Simulation summary

Within GGA-PBEsol, Cu₂LaYS₄ (I-4m2) is found to have a CBM effective mass of 1.06 m_e.

Within GGA-PBEsol, 2H delafossite CuCrO₂ (biaxial ε_∥ = +1.5%, (0001) plane) is found to have a magnetic moment per atom of 0.75 μB per atom.

Ta₃VC₂P₂ (P-3m1) was studied in GGA-PBEsol, where its lowest zone-centre optic mode frequency (negative when imaginary) equals 57.90 cm^-1.

Within r2SCAN+rVV10, Nb2Ru5Co (Pmmm) is found to have an average DOS within approximately ±0.2 eV of the Fermi level of 1.050 states/eV per atom.

MnGeN2 (R-3m) was studied in r²SCAN (remark: not the ground state), where its magnetic moment per atom equals 0.00 μB per atom.

MgIr₂Sn₂ (P4/nmm) was studied in AM05 (remark: doubtful), where its average DOS within approximately ±0.2 eV of the Fermi level equals 0.300 states/eV per atom.

Within r²SCAN, brownmillerite Sr₂In₂O₅ (Ima2) (biaxial ε_∥ = -0.8%, (100) plane) is found to have a CBM effective mass of 0.32 m_e.

Within GGA-PBEsol, Ca₃Hf₂Se₇ (I4/mmm) is found to have a formation energy from the elements of -1.39 eV atom⁻¹.

SrBiO₃ (P2₁/c) (biaxial ε_∥ = -1.5%, (010) plane) was studied in PET-OMAD-S (machine-learned potential), where its volume per atom equals 15.1 Å³ per atom. When unstrained SrBiO3 (P21/c) is measured, the volume is 15.38 Å³/atom (diffraction).

Hf4C2AsS (P-6m2) was studied in PET-OMat-S (machine-learned potential) (remark: without LO-TO splitting), where its maximum zone-center phonon frequency (no LO-TO splitting) equals 558 cm^-1.

SbOCl₃ (C2/m) was studied in MACE-MPA-0 (machine-learned potential) (remark: doubtful: it includes the strain energy of another functional's geometry), where its formation energy from the elements equals -0.88 eV atom⁻¹.

Within SCAN, LaAuZnBi₂ (P3m1) (remark: doubtful: the average over energy may be far from the value at the Fermi level itself, and can even change the other way) is found to have an average DOS within approximately ±0.2 eV of the Fermi level of 0.054 states/eV per atom.

SnHg₃S₄ (P-43m) (biaxial ε_∥ = +1%, (001) plane) was studied in r²SCAN, where its CBM effective mass equals 0.31 m_e.

Within GGA-PBEsol, CsScH₂P₂O₈ (P2₁/c) (+4.5% uniaxial deformation along [100]) (remark: doubtful: two programs disagree under PBEsol) is found to have a harmonic average of the effective mass of holes over crystal directions of 3.695 m_e.

NbMoC2 (P-6m2) was studied in GGA-PBEsol, where its lowest zone-centre optic mode frequency (negative when imaginary) equals 188.3 cm^-1.

rutile VO2 (P42/mnm) (-1.5% uniaxial strain along [110]) was studied in revTPSS, where its average DOS within approximately ±0.2 eV of the Fermi level equals 0.474 states/eV per atom, its spin polarisation of the electronic states near the Fermi level equals 99.84 % and its highest spin magnetic moment among all atomic sites equals 1.056 μ_B.

Within rev-vdW-DF2, InGa₃S₄ (R3m) (under 8 GPa pressure) is found to have a volume per atom of 19.8 Å³ per atom.

C6HBr2N3O6 (C2) was studied in r2SCAN+D3(BJ), where its minimum distance from C to its nearest neighbors equals 1.081 Å and its longest C bond length in the first coordination shell equals 1.481 Å.

Within GGA-PBEsol, Ru4Pt3 (I4/mmm) is found to have an average DOS within approximately ±0.2 eV of the Fermi level of 0.839 states/eV per atom.

CsHgNO₃Cl₂ (P6₃/mmc) (biaxial ε_∥ = -0.5%, (10-10) plane) was studied in HSE, where its calculated direct gap E_g,dir equals 4.668 eV, its strain energy E_s equals 0.163 meV/atom and its direction-averaged in-plane stress σ_ip (positive for tension) equals -0.076 GPa. Experiment gives unstrained CsHgNO3Cl2 (P63/mmc) a band gap of 3.1 eV.

Mn₃Fe₃PdNi (Cmcm) (under 3 GPa pressure) was studied in GGA-PBEsol, where its unit-cell parameter a equals 7.991 Å, its b lattice parameter equals 8.042 Å, its unit-cell edge length c equals 5.810 Å, its theoretical density equals 8.849 g cm⁻³, its average nearest-neighbor distance equals 2.444 Å and its minimum distance from Ni to its nearest neighbors equals 2.412 Å.

PbSiO₃ (Pm-3m) was studied in SevenNet-l3i5+D3(BJ) (machine-learned potential), where its volume per atom equals 10.3 Å³ per atom. In the lab, PbSiO3 (P2/c) shows a volume of 14.93 Å³/atom (diffraction).

C₁₂H₃₀I₄N₂ (C2/m) was studied in HLE17 (remark: doubtful), where its CBM effective mass equals 4.43 m_e.

Fe₅Ir (P4/mmm) was studied in GGA-PBEsol, where its volume per atom equals 11.5 Å³ per atom.

C₆H₈Br₂N₂Ni (P2/c) was studied in rVV10 (remark: without LO-TO splitting), where its maximum zone-center phonon frequency (no LO-TO splitting) equals 3222 cm^-1.

BiIrF6 (R-3) was studied in HSE, where its calculated electronic band gap equals 3.52 eV.

CaSnCl6 (P312) was studied in MACE-MPA-0 (machine-learned potential) (remark: without LO-TO splitting), where its maximum zone-center phonon frequency (no LO-TO splitting) equals 299 cm^-1.

post-perovskite CaPtO₃ (shear strain of +1.5% between the [100] and [010] directions) was studied in r²SCAN, where its calculated direct gap E_g,dir equals 1.667 eV.

Within optPBE-vdW, AcRuCoO6 (P-31m) (remark: doubtful: it includes the strain energy of another functional's geometry) is found to have a formation energy from the elements of -1.87 eV atom⁻¹.

Within HSE, Fe14AlPb (Cmmm) (remark: doubtful: the cell isn't fully relaxed) is found to have a magnetic moment per atom of 2.59 μB per atom.

Within PET-OMat-S (machine-learned potential), Ag₂SnTiTe₄ (Fmm2) (remark: without LO-TO splitting) is found to have a maximum zone-center phonon frequency (no LO-TO splitting) of 261 cm^-1.

Zr2MoGe2 (P4/mbm) was studied in PET-OMAD-S (machine-learned potential), where its modulus of rigidity (Hill average) equals 97.12 GPa, its E_VRH equals 241.0 GPa, its elastic tensor component C11 equals 278.5 GPa, its elastic tensor component C12 equals 125.0 GPa, its elastic tensor component C13 equals 87.86 GPa and its elastic tensor component C33 equals 246.2 GPa.